Calculated properties

AlPt₆Zr (space group P4/mmm), neutral antisite Zr on the Pt sublattice (ZrPt) (next to 4 Al and 8 Pt), pure-element reservoirs, 32-atom supercell by HSE06 hybrid DFT (remark: doubtful: it includes the strain energy of another functional's geometry) → formation energy E_f -1.53 eV
Y2C electride (space group R-3m) by DFT (PBEsol) → E_f -0.33 eV per atom
ZrGaSe (space group P4/nmm), (100) surface, 7.3 Å film by HSE06 hybrid DFT → calculated energy gap 0.00 eV
Ti₂HfTe₄Se₂ (space group C2/c) by r2SCAN+D3(BJ) → calculated energy gap 0.00 eV
(010) CoNbB₂ surface (space group Pnma), 7.9 Å thick by r2SCAN+rVV10 → N(E) within ~0.2 eV of EF 0.529 states/eV per atom
TiBaO₃ (space group C222₁), As atom occupying an O lattice site (AsO) (site 5 of 5), 1/18 substitution by HSE06 hybrid DFT → calculated width of the largest electronic gap close to EF 0.636 eV, calculated E_LUMO − E_HOMO 0.000 eV; vs measured: undoped TiBaO3 (P4mm): band gap 3.2 eV
AlIn₇P₂Sb₆ (space group Pm), Hf atom occupying an In lattice site (HfIn) (site 3 of 7), 1/14 substitution by PET-OMat-S (machine-learned potential) → substitutional energy 0.40 eV
(001) VNbSi surface (space group Pnma), 11.8 Å thick by HSE06 hybrid DFT → work function Φ 4.10 eV